DFT-r2SCAN gives TiNi15Sb4 (P4/mmm, tetragonal) a μ_0M_s of 0.038 T and an electron spin polarisation at ε_F of 14 %.
r2SCAN+U predicts that CsMnP4O12 (P2_1, monoclinic) has a μ_0M_s of 0.18 T.
DFT-r2SCAN gives Ti4TaBi (P-1, triclinic) a μ_0M_s of 0.20 T and an electron spin polarisation at ε_F of 5 %.
r2SCAN+rVV10 predicts that CsScPuBr6 (C2, monoclinic) has a μ_0M_s of 0.19 T.
r2SCAN+U predicts that Li5Cu(PO4)(P2O7) (P-1, triclinic) has a μ_0M_s of 0.053 T.
DFT-r2SCAN predicts that RbK2PdF6 (P2_1/c, monoclinic) has a μ_0M_s of 0.064 T.
r2SCAN+rVV10 predicts that RaUAs2 (R-3m, rhombohedral) has a μ_0M_s of 0.18 T and an electron spin polarisation at ε_F of 99 %.
r2SCAN+rVV10 gives Rb2CeScSe4 (P2/m) a μ_0M_s of 0.048 T.
DFT-r2SCAN gives Ba3CaPt2O9 (P-3m1, trigonal) a μ_0M_s of 0.11 T and an electron spin polarisation at ε_F of -100 %.
r2SCAN+rVV10 gives Na4CeAc3S8 (R-3m) a μ_0M_s of 0.028 T.
DFT-r2SCAN gives Ce2AgO2Se2 (P-4m2) a μ_0M_s of 0.083 T and an electron spin polarisation at ε_F of 100 %.
DFT-r2SCAN predicts that La2Y2Si2O (I4/mmm, tetragonal) has a μ_0M_s of 0.10 T and an electron spin polarisation at ε_F of 42 %.
DFT-r2SCAN gives UFe6Ga6 (Immm, orthorhombic) a μ_0M_s of 0.72 T and an electron spin polarisation at ε_F of -13 %. Experimentally, it has a net moment of 0.946 μB/atom (at 5 K, by magnetisation, on a single crystal).
DFT-r2SCAN predicts that Pt2ScO6 (P-31m) has a μ_0M_s of 0.11 T and an electron spin polarisation at ε_F of -95 %.
r2SCAN+rVV10 gives LiPb2NpTe4 (P2/m, monoclinic) a μ_0M_s of 0.18 T.
DFT-r2SCAN gives HfCo2Sn2 (Pmmn, orthorhombic) a μ_0M_s of 0.093 T and an electron spin polarisation at ε_F of 28 %.
DFT-r2SCAN gives Ni3Rh4 (Cm, monoclinic) a μ_0M_s of 0.59 T and an electron spin polarisation at ε_F of -15 %.
DFT-r2SCAN gives SrRh2Ga2B (P4/mmm) a μ_0M_s of 0.039 T and an electron spin polarisation at ε_F of 48 %.
DFT-r2SCAN predicts that Ni2VAl (P4/mmm, tetragonal) has a μ_0M_s of 0.54 T and an electron spin polarisation at ε_F of 37 %.
DFT-r2SCAN predicts that Fe2Zn (Cmcm, orthorhombic) has a μ_0M_s of 1.57 T and an electron spin polarisation at ε_F of -17 %.
r2SCAN+U predicts that Ba4SrFe3O12 (Im-3m, cubic) has a μ_0M_s of 0.47 T and an electron spin polarisation at ε_F of -53 %.
r2SCAN+U+rVV10 predicts that C8H8Cu3Na2O16 (P-1) has a μ_0M_s of 0.028 T.
r2SCAN+U gives Cs2NaCrO4 (P2_1, monoclinic) a μ_0M_s of 0.076 T.
r2SCAN+U gives SrPaMo2O8 (I-4, tetragonal) a μ_0M_s of 0.22 T.
DFT-r2SCAN predicts that Ba4Sr3Zn (P4/mmm, tetragonal) has a μ_0M_s of 0.009 T and an electron spin polarisation at ε_F of -1 %.
DFT-r2SCAN predicts that MoMnB3 (Cmcm, orthorhombic) has a μ_0M_s of 0.55 T and an electron spin polarisation at ε_F of -12 %.
DFT-r2SCAN gives Sc2CoNi (P4/mmm, tetragonal) a μ_0M_s of 0.12 T and an electron spin polarisation at ε_F of 33 %.
DFT-r2SCAN predicts that La3Pt (Cmcm) has a μ_0M_s of 0.004 T and an electron spin polarisation at ε_F of 2 %.
DFT-r2SCAN predicts that Pt2NiAl (Cmmm, orthorhombic) has a μ_0M_s of 0.18 T and an electron spin polarisation at ε_F of -44 %.
DFT-r2SCAN predicts that K3CePu2O9 (Cm, monoclinic) has a μ_0M_s of 0.24 T.
DFT-r2SCAN gives KEu2MoO6 (C2/m, monoclinic) a μ_0M_s of 1.01 T and an electron spin polarisation at ε_F of 100 %.
r2SCAN+U gives YCrSbO6 (P-31c, trigonal) a μ_0M_s of 0.21 T.